crystal	symmetry	case	theory	volume [Å³/atom]	measured
Bi2Si3O9	P63/m	-1.2% uniaxial strain along [1-100]	r²SCAN	13.7	-
RuO4	C2/c	-2% biaxial strain in the (100) plane	r2SCAN+D3(BJ)	14.1	-
CaPbCl4	C2/m	-	r2SCAN+rVV10	29.1	-
Pt2NiSi3	R3m	-	PBEsol	15.2	-
SiSn	P3m1	-	PET-OMat-S (machine-learned potential)	27.9	-
AlB2-type NbB2	P6/mmm	+1.2% biaxial strain in the (10-10) plane	MACE-MPA-0 (machine-learned potential)	9.7	-
BeCu2GeO4	I-4	-	HSE06	10.3	-
LiAlS2	I-42d	-	HSE06	19.7	-
C2Si3	Imma	at 4.5 GPa	r²SCAN	12.0	-
Ca2Sc3S6	C2/m	-	r2SCAN+D3(BJ)-ATM	21.1	-
NaSbO3	Cmcm	-1% uniaxial strain along [010]	PBEsol	11.5	unstrained NaSbO3 (R-3): volume = 12.92 Å³/atom (diffraction)
Fe6InGe	P4/mmm	-	MACE-MPA-0 (machine-learned potential)	13.1	-